First-principles data

We ran HISS on WPd3 (#139) (+2% uniaxial strain along [110], other dimensions held) and found that its density of states within about 0.2 eV of the Fermi level is 0.451 states/eV per atom, its mean Fermi velocity is 5.798 10⁵ m/s, its energy relative to the unstrained cell is 7.238 meV/atom and its uniaxial stress, positive in tension is 7.668 GPa. We ran SCAN+rVV10 on Nb4CN3 (#35) and found that its density of states within about 0.2 eV of the Fermi level is 0.398 states/eV per atom. We ran HSE06 hybrid DFT on NbIrSi (#216) and found that its lowest optical phonon at the zone centre (negative if imaginary) is 236.8 cm⁻¹. When Zr2TiNi (#99) is calculated with DFT (PBEsol), the phonon-limited resistivity at 300 K is 70.2 μΩ cm. When Ni2AgSn (Cmcm) is calculated with r2SCAN meta-GGA, the phonon-limited resistivity at 300 K is 12.3 μΩ cm. We ran PET-OMAD-S (machine-learned potential) on Ga2AlN3 (#119) (-0.8% uniaxial strain along [110]) and found that its volume is 11.1 Å³/atom. When CdSc3Ag2 (#123) is calculated with r2SCAN meta-GGA, the energy of formation is -0.30 eV/atom. When Ba2Li3Ge (#166) (on the lattice of Ba2Mg3Ge) is calculated with WC, the density of states within about 0.2 eV of the Fermi level is 1.095 states/eV per atom. When NbRhCo4 (#216) is calculated with DFT (PBEsol) (remark: without LO-TO splitting), the top optical phonon is 382 cm-1. When LuBrI2 (P21/m) (on the lattice of LaBrI2) is calculated with r2SCAN+D3(BJ), the theoretical smallest direct gap is 2.556 eV. When Ba3Sc2Cu2O5S2 (I4/mmm) (-2.25% uniaxial strain along [001], other dimensions held) is calculated with r2SCAN meta-GGA, the energy relative to the unstrained cell is 2.866 meV/atom and the uniaxial stress, positive in tension is -2.490 GPa. We ran r2SCAN+rVV10 on NbAl2Mn3 (#123) and found that its density of states within about 0.2 eV of the Fermi level is 0.563 states/eV per atom, its spin polarisation near the Fermi level is -14.55 % and its largest spin moment on one atom is 3.552 μB. When MgCd3S4 (#215) is calculated with rMGGAC, the theoretical smallest direct gap is 2.709 eV. We ran r2SCAN meta-GGA on plumbic oxide (PbO2) (#12) (+2% uniaxial strain along [010]) (remark: without LO-TO splitting) and found that its top optical phonon is 635 cm-1. Measurements on unstrained PbO2 (P42/mnm) find a highest zone-centre phonon of 653 cm⁻¹ (Raman). We ran mBEEF on CuInAl3GaO8 (#160) (-1.5% biaxial strain in the (0001) plane) and found that its theoretical band gap is 0.33 eV. We ran DFT (PBEsol) on CaPbSeO6 (#149) and found that its volume is 13.2 Å³/atom. When LaRhAl4Si2 (#123) is calculated with r2SCAN meta-GGA, the energy of formation is -0.69 eV/atom. We ran PBEsol+D3(BJ) on Mg5SeTe4 (#119) (remark: without LO-TO splitting) and found that its top optical phonon is 308 cm-1. We ran r2SCAN meta-GGA on CoPdCu2N (P4/mmm) and found that its density of states within about 0.2 eV of the Fermi level is 0.337 states/eV per atom, its spin polarisation near the Fermi level is -61.46 % and its largest spin moment on one atom is 1.646 μB. We ran DFT (PBEsol) on PbVAsO6 (#149) and found that its hole mass (harmonic mean over directions) is 0.528 m_e, its shear modulus (Hill average) is 45.33 GPa, its Young's modulus (Hill average) is 119.7 GPa, its elastic constant C11 is 241.5 GPa and its elastic constant C12 is 129.2 GPa. When hydrogen (H) (#194) (at 1 GPa) is calculated with HSE06+D3 (remark: doubtful: two programs disagree under rVV10), the volume is 8.5 Å³/atom. We ran HISS on delta-WN (P-6m2) (remark: without LO-TO splitting) and found that its top optical phonon is 512 cm-1. When HfPtPd2 (#139) is calculated with MACE-MPA-0 (machine-learned potential), the elastic constant C44 is 93.01 GPa, the Poisson's ratio (Hill average) is 0.341, the longitudinal speed of sound in a polycrystal is 4.259 km/s, the transverse speed of sound in a polycrystal is 2.090 km/s and the elastic Debye temperature is 274.5 K. When Hf2TiSi6 (#21) is calculated with rMS-RPBEl, the energy of formation is -0.46 eV/atom.